| Crystal | Space group | System | Method | Remark | Bulk modulus B [GPa] | measured |
|---|---|---|---|---|---|---|
| NbSiC₂ | R3m | - | PET-OMat-S (machine-learned potential) | - | 184 | - |
| Mg₂ScN | R3̄m | on the lattice of Mg2InN | PET-OMat-S (machine-learned potential) | - | 69 | - |
| Zn₂SnPbW₂O₁₂ | P3̄ | - | PET-MAD-S 1.6 (machine-learned potential) | - | 188 | - |
| Pt5Cu | Cmmm | - | MEAM (force field) | - | 255 | - |
| Hf₂ReRh | P4/mmm | on the lattice of Hf2MnRh | PBEsol | - | 276 | - |
| HfTaGe | I4/mmm | - | PET-OMat-S (machine-learned potential) | - | 158 | - |
| HfSe₂ | P6₃/mmc | - | r2SCAN+D3(BJ) | - | 38 | - |
| Ru₂NiGeSi₂ | P4/mmm | - | PBEsol | - | 235 | - |
| NaGaAsH | P6₃mc | - | SevenNet-l3i5 (machine-learned potential) | - | 33 | - |
| CrAl | Pm3̄m | - | r²SCAN | - | 108 | - |
| Rb₂TaBr₆ | Fm3̄m | - | WC | - | 15 | - |
| Fe5Ni7 | C2/m | - | PET-OMat-S (machine-learned potential) | - | 167 | - |
| Sr₂WInO₆ | Fm3̄m | - | PBEsol | - | 164 | - |
| LiZrIrSn | F4̄3m | - | PBEsol | - | 152 | - |
| CaNiSi₂ | Cmcm | - | PET-OMat-S (machine-learned potential) | - | 91 | - |
| Ca₄ZnCu₅In₂ | Amm2 | - | PET-OMAD-S (machine-learned potential) | - | 61 | - |
| HgZn3Se4 | I-42m | - | r²SCAN | - | 62 | - |
| Bi₄As₂S₃ | P3̄m1 | - | SevenNet-l3i5+D3(BJ) (machine-learned potential) | - | 45 | - |
| Nb₃VCo₂Si₄ | C2 | - | PBEsol | - | 218 | - |
| LiVPtCd | F4̄3m | - | PBEsol | - | 143 | - |
| Y₄HfSi₃O₁₄ | R3̄m | - | SevenNet-0+D3(BJ) (machine-learned potential) | - | 219 | - |
| YTaO₄ | Cmc2₁ | - | SevenNet-l3i5 (machine-learned potential) | - | 105 | - |
| BeMn₄Se₃Te₂ | Imm2 | - | SevenNet-l3i5 (machine-learned potential) | not the ground state | 52 | - |
| BaHgZn₂ | R3m | - | PBEsol | - | 43 | - |
| BeHgZn₂S₄ | R3m | - | PET-OMAD-S (machine-learned potential) | - | 72 | - |
| PbGe₄O₉ | C2 | - | PBEsol | - | 114 | - |
| Cd₄Se₂STe | P1 | P1 order with 80% unlike pairs | PET-OMat-S (machine-learned potential) | - | 43 | - |
| zinc-blende InSb | F-43m | - | r²SCAN | - | 43 | bulk modulus 48.1 GPa (single crystal, 0 K, ultrasonic pulses) |
| Hf₃Ta₂Co₂ | C2/m | - | SevenNet-0 (machine-learned potential) | - | 142 | - |
| Cs₅AgO₂Te | P4/mmm | - | MACE-MPA-0 (machine-learned potential) | - | 19 | - |
| Ta6GeSb | Pm-3 | - | MACE-MPA-0 (machine-learned potential) | - | 224 | - |
| BaCa₃Pd₆Cu₂ | R3m | - | MACE-MPA-0 (machine-learned potential) | - | 72 | - |